When trigonal Al<sub>2</sub>CaC<sub>2</sub> (P-3m1, #164) is calculated with LDA, the minimum optical phonon frequency ω<sub>min</sub> at the Γ point (imaginary modes negative) is 206.6 cm-1. When trigonal Pb<sub>3</sub>Sn<sub>3</sub>Si<sub>2</sub> (P3m1, #156) (-0.5% biaxial strain parallel to (0001)) is calculated with PET-OMat-S (machine-learned potential), the minimum optical phonon frequency ω<sub>min</sub> at the Γ point (imaginary modes negative) is 13.56 cm-1. We ran r2SCAN on triclinic LiC<sub>2</sub>HO<sub>2</sub> (P-1, #2) (+3% [100] uniaxial strain) and found that its minimum optical phonon frequency ω<sub>min</sub> at the Γ point (imaginary modes negative) is 109.1 cm-1, its mean high-frequency relative permittivity is 2.626 and its static refractive index n(0) averaged over directions is 1.621. We ran MACE-MPA-0 (machine-learned potential) on tetragonal Ru<sub>2</sub>ZrSc (P4/mmm, #123) and found that its minimum optical phonon frequency ω<sub>min</sub> at the Γ point (imaginary modes negative) is 122.0 cm-1. When LiIO3 (P63) (+0.8% biaxial strain in the (0001) plane) is calculated with PBEsol, the minimum optical phonon frequency ω<sub>min</sub> at the Γ point (imaginary modes negative) is 106.2 cm-1, the average lattice thermal conductivity at room temperature is 2.217 W/(m K), the phonon thermal conductivity perpendicular to the c-axis at room temperature is 2.126 W/(m K), the c-axis lattice thermal conductivity at room temperature is 2.401 W/(m K) and the mean κ<sub>lat</sub> of the monoisotopic crystal at room temperature is 2.221 W/(m K). In experiments on unstrained LiIO3 (P63), the thermal conductivity is 0.65 W/(m K) (along c, 300 K) and the thermal conductivity is 1.27 W/(m K) (in the basal plane, 298 K). When rhombohedral SnBi<sub>2</sub>SrO<sub>6</sub> (R3, #146) (at 4 GPa) is calculated with r2SCAN, the minimum optical phonon frequency ω<sub>min</sub> at the Γ point (imaginary modes negative) is 80.65 cm-1, the mean high-frequency relative permittivity is 5.212, the static refractive index n(0) averaged over directions is 2.283 and the extraordinary minus ordinary refractive index is -0.087. We ran PBEsol on orthorhombic magnesium orthogermanate (Fddd, #70) and found that its minimum optical phonon frequency ω<sub>min</sub> at the Γ point (imaginary modes negative) is 35.72 cm-1, its mean high-frequency relative permittivity is 3.308 and its static refractive index n(0) averaged over directions is 1.819. When Mg2GeO4 (spinel, Fd-3m) is measured, the refractive index is 1.768 (at 589 nm). When Sc2SbAsO6 (R3m) is calculated with MACE-MPA-0 (machine-learned potential), the minimum optical phonon frequency ω<sub>min</sub> at the Γ point (imaginary modes negative) is 71.08 cm-1. We ran CHGNet 0.3.0 (machine-learned potential) on tetragonal Pd<sub>3</sub>Co (P4/mmm, #123) (-2% biaxial strain parallel to (001)) and found that its minimum optical phonon frequency ω<sub>min</sub> at the Γ point (imaginary modes negative) is 61.77 cm-1. When orthorhombic AgNCO (Cmcm, #63) (+0.8% biaxial strain parallel to (010)) is calculated with rVV10, the minimum optical phonon frequency ω<sub>min</sub> at the Γ point (imaginary modes negative) is 25.67 cm-1. When monoclinic Ag<sub>2</sub>La<sub>2</sub>O<sub>5</sub> (C2/m, #12) (at 8 GPa) is calculated with PBEsol, the minimum optical phonon frequency ω<sub>min</sub> at the Γ point (imaginary modes negative) is 68.15 cm-1. When anti-CdI2-type Ti2O (P-3m1) (-1% uniaxial strain along [1-100]) is calculated with HSE06, the minimum optical phonon frequency ω<sub>min</sub> at the Γ point (imaginary modes negative) is 181.1 cm-1. When cubic Cu<sub>3</sub>Ta (Fm-3m, #225) is calculated with r2SCAN, the minimum optical phonon frequency ω<sub>min</sub> at the Γ point (imaginary modes negative) is 159.3 cm-1. We ran PET-OMAD-S (machine-learned potential) on α-strontium metasilicate (+0.8% biaxial strain parallel to (100)) and found that its minimum optical phonon frequency ω<sub>min</sub> at the Γ point (imaginary modes negative) is 81.35 cm-1. When BaAuPb3 (I4mm) (on the lattice of BaAuIn3) is calculated with PET-OMat-S (machine-learned potential), the minimum optical phonon frequency ω<sub>min</sub> at the Γ point (imaginary modes negative) is 20.82 cm-1. When tetragonal dimanganese boride (I4/mcm, #140) (+1% biaxial strain parallel to (100)) is calculated with PBEsol, the minimum optical phonon frequency ω<sub>min</sub> at the Γ point (imaginary modes negative) is 228.9 cm-1.